Simulation summary

Compound & Symmetry & System & Method & Remark & Result & measured \\
\hline
V2MoGe2 & P4/mbm, tetragonal & - & PBEsol & - & bulk elastic modulus 195 GPa & - \\
B7As3Sb4 & R3 & - & GLLB-SC & - & mh* (harmonic average over directions) 0.226 m₀ & - \\
In2ScB2N5 & Cm, monoclinic & at the lattice parameters of In2AlB2N5 & r2SCAN & doubtful & mh* (harmonic average over directions) 1.265 m₀ & - \\
SiO2 & Ia-3d, cubic & - & HSE06 & - & calculated lowest direct band-gap energy E_dir 7.419 eV & SiO2 (P42/mnm): optical gap = 8.75 eV (single crystal, 290 K, optical absorption threshold) \\
Ni5CuSb2 & R-3m & R-3m order with 50% unlike pairs & r2SCAN & - & ρ 9.296 g/cc; ⟨dNN⟩ 2.450 Å; unit-cell parameter a 4.117 Å; c-axis lattice parameter 43.84 Å & - \\
TaNb3Pt4Si4 & Pm, monoclinic & - & PBEsol & - & volume 15 A^3/atom & - \\
VPd6In & P4/mmm & - & TM & doubtful: it includes the strain energy of another functional's geometry & E_f -0.4 eV per atom & - \\
TiIrCu4 & F-43m, cubic & biaxially strained by -1.2% in the (001) plane & PET-OMat-S (machine-learned potential) & - & volume 13 A^3/atom & - \\
In2BiSbO8 & Immm & - & r2SCAN & - & Hill shear modulus 71.88 GPa; E_Hill 189.2 GPa; νH 0.317; polycrystalline P-wave velocity 6.012 km/s; transverse elastic wave velocity in the polycrystal 3.115 km/s & - \\
CrAuSe4 & P2/m, monoclinic & ↑↑↓ & rMS-RPBEl & - & largest local spin magnetic moment μ_spin 3.012 μB; E − E(FM start) -8.226 meV per Cr atom & - \\
RbSc2TlSe4 & P-6m2, hexagonal & - & r2SCAN & - & mh* (harmonic average over directions) 0.602 m₀ & - \\
NbMoRuCo & F-43m & - & PET-OMat-S (machine-learned potential) & - & volume 15 A^3/atom & - \\
NbWCN & Pm, monoclinic & biaxially strained by -1% in the (001) plane & r2SCAN & - & unit-cell parameter a 5.376 Å; b-axis lattice constant 3.140 Å; c-axis lattice parameter 6.024 Å; ρ 9.888 g/cc; ⟨dNN⟩ 1.982 Å; d_min(W–first shell) 1.943 Å & - \\
HgGa2SSe3 & P1, triclinic & - & PET-OMat-S+D3(BJ) (machine-learned potential) & - & frequency of the lowest Γ-point optical mode (negative values denote imaginary frequencies) 47.19 cm-1 & - \\
La6In3PSe2 & C2/m, monoclinic & - & HSE06 & - & volume 31 A^3/atom & - \\
Hf2ZrTiSi4 & Pm & -3% uniaxial strain along [100] & r2SCAN & - & unit-cell parameter a 5.044 Å; b-axis lattice constant 3.764 Å; c-axis lattice parameter 6.885 Å; ρ 7.731 g/cc; ⟨dNN⟩ 2.534 Å; d_min(Zr–first shell) 2.660 Å & - \\